DFT results

zinc-blende CdO(110) surface, 5.4 Å thick layer | GGA-PBEsol | electron affinity 4.82 eV
Ru2PtNi (Cm), (010) surface, 5.3 Å film | GGA-PBE | theoretical band gap 0.00 eV
vanadium tantalum carbide VTaC$_2$ (P4/mmm) | SevenNet-0 (machine-learned potential) | formation energy -0.49 eV per atom
HfTe2 (P-3m1), sheet, 1 layer | DFT-LDA | cleavage energy 0.31 J/m²
KBrF$_6$ (R$\bar{3}$) | GGA-PBEsol | lattice constant a 7.567 Å | lattice constant c 7.327 Å | density 3.195 g/cm³ | mean distance to the nearest neighbour 2.012 Å | shortest distance between two atoms 1.885 Å; vs lab value: a = 7.445, c = 7.287 Å (K[AsF6] type, single crystal, 100 K, single-crystal XRD)
platinum palladium silicide PtPdSi$_2$ (Pmc2$_1$), -2% biaxial strain in the (001) plane, indexed on the ordered cell | DFT-LDA | density of states within about 0.4 eV of the Fermi level 0.264 states/eV per atom
yttrium gallium oxide YGaO$_3$ (R$\bar{3}$c) | BLYP | electron effective mass 0.49 electron masses
CsK$_3$Ag$_2$SbBi (Pm) | GGA-PBE | mean distance from K to its 15 nearest neighbours 4.062 Å | mean distance from Cs to its 15 nearest neighbours 4.059 Å
indium tantalum oxide InTaO$_4$, (001) surface slab, approximately 8 Å thick, with Te on the outermost O sites | GGA-PBEsol | electron affinity 4.61 eV
PtTe (R-3m) | PET-OMat-S (machine-learned potential) (remark: doubtful: it includes the strain energy of another functional's geometry) | formation energy -0.34 eV per atom
Al$_2$SeS, neutral vacant aluminum site (next to 1 Al and 3 Se) in a sheet, supercell of 36 atoms | revPBE+D3(BJ) (remark: doubtful) | work function 5.52 eV
Ga$_2$Al$_2$P$_3$As(010) surface (Cm), 5.9 Å thick layer | GGA-PBE | ionization energy 5.48 eV
FeB-type TiB(001) surface, 9.1 Å thick layer | GGA-PBE | mean distance to the nearest neighbour 2.025 Å | distance between the film's outermost nuclei 8.043 Å | shortest distance between two atoms 1.744 Å
aluminum gallium telluride AlGaTe$_2$, substitutional lead impurity at the gallium site in a sheet, 20% Pb-doped | PBEsol+D3(BJ) | electron affinity 4.13 eV
silver copper aluminum oxide AgCuAl$_2$O$_4$ (P$\bar{6}$m2), neutral copper-on-aluminum antisite defect, supercell of 32 atoms | GGA-PBE (remark: doubtful: the moment doesn't fit the electron count, so bands are partly filled on this k-mesh) | net spin moment of the cell 1.627 μB | largest spin moment on one atom 0.771 μB
W-Cr-Al compound WCrAl$_{10}$ (P312), substitutional gallium impurity at the aluminum site (site 2 of 5), site fraction 1/30 | GGA-PBE | density of states within about 0.4 eV of the Fermi level 0.253 states/eV per atom